monoclinic GaCdCuS3 (Cm) by hybrid DFT (HSE06) → computed min. direct gap 1.42 eV, computed band gap with SOC 1.41 eV
monoclinic CuNaO2 (C2/m) by hybrid DFT (HSE06) → computed min. direct gap 2.91 eV
orthorhombic Sr2Ge (Pnma) by hybrid DFT (HSE06) → computed min. direct gap 0.81 eV
hexagonal ordered Sr0.5Ca0.5P (P-62m) by hybrid DFT (HSE06) → computed min. direct gap 1.82 eV
KScP2O7 (P21/c) by hybrid DFT (HSE06) → computed min. direct gap 7.13 eV
tetragonal CdBeGe2As4 (I-4) by r2SCANh → computed min. direct gap 1.23 eV, crystallographic density Dx 5.28 g/cm^3, signed distance to the hull of all other phases (positive above) 40 meV atom⁻¹
Te17Se12 (P1) by hybrid DFT (HSE06) → computed min. direct gap 1.02 eV
Bi3InS6 (P21/m) by hybrid DFT (HSE06) → computed min. direct gap 1.78 eV, computed band gap with SOC 1.38 eV
cubic BiNaRb2F6 (Fm-3m) by hybrid DFT (HSE06) → computed min. direct gap 6.50 eV
rhombohedral Mg2NCl (R-3m) by hybrid DFT (HSE06) → computed min. direct gap 3.65 eV
monoclinic SnNa4O3 (Cc) by hybrid DFT (HSE06) → computed min. direct gap 2.77 eV
BiSc(BO3)2 (R-3) by hybrid DFT (HSE06) → computed min. direct gap 5.31 eV
half-Heusler PtYSb by hybrid DFT (HSE06) → computed min. direct gap 0.79 eV; vs experiment: band gap = 0.16 eV (high-temperature resistivity)
hexagonal SrSHI (P63mc) by hybrid DFT (HSE06) → computed min. direct gap 4.90 eV
NaTlO2 (R-3m) by hybrid DFT (HSE06) → computed min. direct gap 1.95 eV, computed band gap with SOC 1.80 eV
hexagonal Be3BaO4 (P-62c) by hybrid DFT (HSE06) → computed min. direct gap 5.97 eV, computed band gap with SOC 5.87 eV